Calculated properties

[HSE] triclinic V₂Cu₃O₈ (space group P-1, triclinic): unit-cell edge length a = 5.104 Å, b-axis length = 5.749 Å, c = 6.482 Å [experiment: a = 5.185, b = 5.345, c = 6.51 Å (triclinic, powder XRD, on the paper's own axes)]
[r²SCAN] cubic Al₃U (111) (space group Pm-3m, cubic), film 12.2 angstroms in thickness (remark: not the ground state; doubtful): net magnetization = 0.67 Bohr magnetons per atom
[r²SCAN+D3(BJ)] tetragonal Pd₃YMg₂ (space group P4/mmm, tetragonal), neutral yttrium-site vacancy (VY), 24-atom simulation cell: density of states N(E) averaged over approximately E_F ± 0.4 eV = 0.388 states/eV per atom
[r²SCAN] cubic SnPd₇ (space group Fm-3m, cubic), arsenic-on-tin substitution (AsSn), 1 of 4 replaced: substitution energy = 1.03 eV
[LDA] trigonal BaSb₂O₆ (space group P-31m, trigonal): enthalpy of formation = -2.23 eV/atom
[LDA] tetragonal CaSO₄ (space group I4₁/a, tetragonal), indium-on-calcium substitution (InCa), 1 of 8 replaced (remark: doubtful): net spin magnetic moment per cell = 0.056 μ_B, maximum local spin moment = 0.031 μ_B
[LDA] monoclinic Al₅InAs₆ (100) (space group C2, monoclinic), film 18.3 angstroms in thickness (remark: doubtful: it includes the strain energy of another functional's geometry): E_surf = 0.94 J m-2
[GGA-PBEsol] trigonal Sn₂SrSe₃ (10-10) (space group P-3m1, trigonal), film 7.4 angstroms in thickness: E_surf = 0.51 J m-2